| formula | space group | system | method | remark | result | experiment |
|---|---|---|---|---|---|---|
| HfSnS4 | P2/m | - | LAK | doubtful: it includes the strain energy of another functional's geometry | enthalpy of formation -1.1 eV/atom | - |
| β-ditantalum nitride | - | - | LDA | - | density of states within about 0.4 eV of the Fermi energy 0.372 states/eV per atom | - |
| Mg4TeSe3 | R3m | (11-20) surface, 6.5 Å film | HSE06 | - | IP 6.2 eV | - |
| In2Ga4N3As3 | P3m1 | neutral As-on-In antisite (3-fold site), 36-atom cell | PBE | - | density of states within about 0.4 eV of the Fermi energy 0.173 states/eV per atom | - |
| NaScAg<sub>2</sub>As<sub>2</sub> | P-62m | - | PET-MAD-S 1.6 (machine-learned potential) | - | C44 27.98 GPa; Poisson's ratio (Hill) 0.287; aggregate compressional wave velocity V<sub>P</sub> 4.082 km s⁻¹; polycrystalline transverse sound velocity 2.231 km s⁻¹; θ<sub>D</sub> from elastic constants 274.0 K | - |
| NaTlSb2Te4 | P-1 | - | PBEsol | - | cell length a 4.392 angstrom; lattice constant b 7.597 angstrom; c lattice constant 8.014 angstrom | - |
| Sn<sub>4</sub>S<sub>5</sub>Se<sub>3</sub> | P3m1 | neutral selenium-on-tin antisite (site 2 of 4), 36-atom cell | HSE06 | - | calculated max. energy gap near E<sub>F</sub> 1.283 eV; calculated E<sub>LUMO</sub> − E<sub>HOMO</sub> 1.283 eV | undoped SnS1.25Se0.75 (alloy, P-3m1): optical gap 1.71 eV (300 K, piezoreflectance) |
| TiSn3S4Te2Se2 | C2/m | - | PET-OMAD-S (machine-learned potential) | - | bulk elastic modulus 37 GPa | - |
| Ga3AlAs3Sb | P3m1 | - | PET-OMAD-S (machine-learned potential) | - | volume 24 A^3/atom | - |
| CoNiSi<sub>4</sub> | R-3m | neutral nickel-on-silicon antisite (10-fold site), 24-atom cell | PBEsol | - | mean radial displacement of the defect's first coordination shell (positive outward) -0.007 angstrom; maximum atomic displacement in the host lattice 0.060 angstrom | - |
| Rb<sub>2</sub>SBr<sub>3</sub>I<sub>3</sub> | R3m | strontium replacing rubidium (site 1 of 2), 25% Sr | revPBE+D3(BJ) | doubtful | calculated max. energy gap near E<sub>F</sub> 0.431 eV | - |
| wurtzite GaN | P63mc | - | vdW-DF2 | - | calculated lowest direct band-gap energy E<sub>dir</sub> 2.031 eV | band gap 3.4 eV (bulk) |
| Sn<sub>2</sub>SSe | Pmn2<sub>1</sub> | - | PBEsol | - | calculated lowest direct band-gap energy E<sub>dir</sub> 0.933 eV | - |
| orthorhombic lanthanum scandate(001) slab | - | 5.6 Å film | PBE | - | EA 2.1 eV | - |
| bcc Fe | Im-3m | (111) surface, 8.9 Å film | PBEsol | - | density of states within about 0.2 eV of the Fermi energy 1.264 states/eV per atom; spin polarization P close to the Fermi level 12.89 %; highest spin moment of any atom 2.685 Bohr magnetons | - |
| HfTaSe<sub>2</sub>Te<sub>2</sub> | Pm | - | PBE+D3(BJ) | - | enthalpy of formation -0.8 eV/atom | - |
| antimony trisulfide | C2/m | two-dimensional (2D) nanosheet, 2 layers | HSE06@PBE | - | calculated bandgap 1.7 eV | bulk Sb2S3 (stibnite, Pnma): band gap 1.72 eV |
| zeta-Fe2N-type ditungsten carbide(001) slab | - | 7.8 Å film | PBE | - | density of states within about 0.2 eV of the Fermi energy 0.620 states/eV per atom | - |
| In<sub>2</sub>GaAlO<sub>6</sub> | P-6m2 | - | r²SCAN | - | calculated max. energy gap near E<sub>F</sub> 2.462 eV; calculated E<sub>LUMO</sub> − E<sub>HOMO</sub> 2.462 eV | - |
| Ru2CoSn | Fm-3m | (110) surface, 4.4 Å film | PBE | - | magnetic moment per atom 0.7 μB/atom | - |
| wurtzite HgSe | P63mc | (11-20) surface, 6.5 Å film | PBEsol | - | E<sub>surf</sub> 0.2 J/m2 | - |
| Ti<sub>3</sub>Ag(111) slab | Pm-3m | 11.7 Å film | LDA | doubtful: it includes the strain energy of another functional's geometry | E<sub>surf</sub> 2.0 J/m2 | - |
| BePdF<sub>6</sub> | R-3 | - | PBE | - | calculated max. energy gap near E<sub>F</sub> 1.474 eV; calculated E<sub>LUMO</sub> − E<sub>HOMO</sub> 1.474 eV | - |
| wurtzite InAs | P63mc | - | r²SCAN | doubtful: the gap is so narrow that the bands may be crossed or inverted | calculated bandgap 0.1 eV | InAs (wurtzite, P63mc): band gap 0.48 eV (nanostructure, 10 K, polarized photocurrent spectroscopy) |